First-principles data

formula  symmetry  system  theory  remark  result  experiment
tetragonal Al5PdRh4  P4/mmm  -  SevenNet-0 (machine-learned potential)  without LO-TO splitting  top zone-centre optical mode 360 cm-1  -
monoclinic KLa2O6Ta  C2/m  chlorine on the oxygen site (site 1 of 4), 1 in every 24 substituted  r2SCAN  -  ΔE_sub 4.16 eV  -
BaTiO3  C2221  -  HSE06  doubtful: it includes the strain energy of another functional's geometry  formation energy -3.28 eV per atom  BaTiO3 (P4mm): formation enthalpy = -1660 kJ/mol (298 K, Barin's thermochemical tables)
monoclinic Ag3CuPd4  C2/m  -  BEEF-vdW  -  density of states within about 0.4 eV of the Fermi energy 0.552 states/eV per atom  -